Task: estimate the r²SCAN result for Mg3CdGe2 (Pn-3m).
Answer: computed band gap 0.00 eV

Q: What does r²SCAN give for the (10-10) facet of PtHf$_{6}$P$_{2}$ (P-62m, #189) (6.3 Å thick)?
A: The computed band gap is 0.00 eV.

Task: estimate the HSE06 result for the (10-10) facet of Ga$_{4}$NiCo$_{2}$Ir (R-3m, #166) (4.7 Å thick).
Answer: computed band gap 0.00 eV

Task: estimate the LDA result for a film, in (001) orientation, of Al$_{5}$Ni$_{2}$ (roughly 10 Å in thickness, outermost Al sites occupied by Ti).
Answer: computed band gap 0.00 eV

Q: What does r2SCAN+rVV10 give for a freestanding sheet of CoFCl (P2$_{1}$/m, #11) (2-layer stack)?
A: The computed band gap is 1.52 eV.

Task: estimate the r²SCAN result for the (100) facet of AuSrAs (I4$_{1}$md, #109) (8.8 Å thick).
Answer: computed band gap 0.00 eV

Q: What does HSE06 give for the (10-10) surface of Mg4Pt2PdAu (R-3m) (6.5 Å film)?
A: The computed band gap is 0.00 eV.

Q: What does HSE06+D3 give for a freestanding sheet of Ga$_{2}$Te$_{5}$ (C2/m, #12) (1-layer-thick film)?
A: The computed band gap is 1.53 eV.
Measurements on Ga2Te5 (I4/m) find a smallest direct gap of 1.36 eV (film, optical absorption corrected for scattering).

Q: What does AM05 give for AlZn$_{2}$Sc$_{2}$ (P4/mbm, #127)?
A: The computed band gap is 0.00 eV.

Q: What does HSE06 give for a freestanding sheet of Bi$_{2}$PbPo$_{4}$ (R-3m, #166) (2-layer stack)?
A: The computed band gap is 0.52 eV.

Task: estimate the WC result for RuPtCoAl3 (P4mm).
Answer: computed band gap 0.00 eV

Task: estimate the HSE06 result for Ta2IrNi8 (C2/m).
Answer: computed band gap 0.00 eV